DFT results

In experiments on Ga2Te5 (I4/m), the smallest direct gap is 1.36 eV (film, optical absorption corrected for scattering). When Ga2Te5 in I4/m, #87 is calculated with HSE06 hybrid DFT, the calculated maximum bandgap in the neighbourhood of the Fermi energy is 1.631 eV and the calculated highest occupied to lowest unoccupied eigenvalue gap is 1.631 eV.
Experimentally, BaTiO3 (P4mm) has a band gap of 3.3 eV (n-type). We ran HSE06 hybrid DFT on h-BaTiO3 and found that its calculated maximum bandgap in the neighbourhood of the Fermi energy is 3.363 eV and its calculated highest occupied to lowest unoccupied eigenvalue gap is 3.363 eV.
In the lab, undoped CuAlSe2 (I-42d) shows a band gap of 2.74 eV (single crystal, 77 K, photoreflectance A exciton). When Ru substituting for Cu in chalcopyrite CuAlSe2 in I-42d (1 in 8) is calculated with AM05, the calculated maximum bandgap in the neighbourhood of the Fermi energy is 0.481 eV and the calculated highest occupied to lowest unoccupied eigenvalue gap is 0.481 eV.
We ran HSE06 hybrid DFT on LiMnAsO5 in P-1, #2 and found that its calculated maximum bandgap in the neighbourhood of the Fermi energy is 2.350 eV, its calculated highest occupied to lowest unoccupied eigenvalue gap is 2.350 eV and its largest atomic spin magnetic moment is 2.827 μ_B.
Measurements on Si3N4 (amorphous) find a band gap of 5.0 eV (approximate value). We ran mBJ on willemite-II Si3N4 in I-43d, #220 and found that its calculated maximum bandgap in the neighbourhood of the Fermi energy is 5.471 eV and its calculated highest occupied to lowest unoccupied eigenvalue gap is 5.471 eV.
In the lab, undoped Tl6SI4 (P4/mnc) shows a band gap of 2.1 eV. When In substituting for Tl (site 1 of 2) in Tl6SI4 in P4/mnc (1 in 24) is calculated with SOGGA, the calculated maximum bandgap in the neighbourhood of the Fermi energy is 1.506 eV and the calculated highest occupied to lowest unoccupied eigenvalue gap is 1.506 eV.
When BaSrGa4O8 in Imm2, #44 is calculated with DD-PBE0, the calculated maximum bandgap in the neighbourhood of the Fermi energy is 6.231 eV and the calculated highest occupied to lowest unoccupied eigenvalue gap is 6.231 eV.
We ran DD-PBE0 on ZrNbO4F in P2221, #17 and found that its calculated maximum bandgap in the neighbourhood of the Fermi energy is 5.320 eV and its calculated highest occupied to lowest unoccupied eigenvalue gap is 5.320 eV.
We ran HSE06 hybrid DFT on a S atom occupying a F lattice site (S_F) (site 3 of 4) in SrY2F8 in C2, #5 (1-in-24 replacement) and found that its calculated maximum bandgap in the neighbourhood of the Fermi energy is 3.341 eV, its calculated highest occupied to lowest unoccupied eigenvalue gap is 2.828 eV, its cell spin magnetic moment is 1 μ_B and its largest atomic spin magnetic moment is 0.699 μ_B.
When a neutral Sn-site vacancy (V_Sn) in SnPtO4 in P2/m, #10 (simulation box of 24 atoms) is calculated with HSE06 hybrid DFT, the calculated maximum bandgap in the neighbourhood of the Fermi energy is 0.791 eV, the calculated highest occupied to lowest unoccupied eigenvalue gap is 0.791 eV and the largest atomic spin magnetic moment is 0.625 μ_B.
As measured, undoped Bi2Se3 (quintuple-layer structure, R-3m) has a band gap of 0.3 eV (ARPES). We ran HSE06+D3(BJ) on K substituting for Bi in rhombohedral Bi2Se3 in R-3m (1 in 14) and found that its calculated maximum bandgap in the neighbourhood of the Fermi energy is 0.974 eV and its calculated highest occupied to lowest unoccupied eigenvalue gap is 0.034 eV.
Experiment gives CuInTe2 (I-42d) a band gap of 1.01 eV (chalcopyrite). When chalcopyrite CuInTe2 is calculated with HSE06 hybrid DFT, the calculated maximum bandgap in the neighbourhood of the Fermi energy is 1.066 eV and the calculated highest occupied to lowest unoccupied eigenvalue gap is 1.066 eV.
Experimentally, HgS (P3221) has a band gap of 2.1 eV (red form). We ran r2SCAN meta-GGA on α-HgS and found that its calculated maximum bandgap in the neighbourhood of the Fermi energy is 1.881 eV and its calculated highest occupied to lowest unoccupied eigenvalue gap is 1.881 eV.
We ran HISS+SOC on neutral antisite Se on the Te sublattice (Se_Te) (site 4 of 6) in a sheet of Bi5SbSe3Te6 (simulation box of 30 atoms) and found that its calculated maximum bandgap in the neighbourhood of the Fermi energy is 0.528 eV and its calculated highest occupied to lowest unoccupied eigenvalue gap is 0.528 eV.
When Mg12CSe11 in R3 (far pair) is calculated with HSE06 hybrid DFT, the calculated maximum bandgap in the neighbourhood of the Fermi energy is 1.414 eV, the calculated highest occupied to lowest unoccupied eigenvalue gap is 0.018 eV, the cell spin magnetic moment is 4 μ_B and the largest atomic spin magnetic moment is 1.254 μ_B.
We ran DFT-LDA on a Pb atom occupying a Na lattice site (Pb_Na) (7-fold site) in Na2PdS2 in Cmc21, #36 (1-in-12 replacement) and found that its calculated maximum bandgap in the neighbourhood of the Fermi energy is 0.746 eV and its calculated highest occupied to lowest unoccupied eigenvalue gap is 0.000 eV.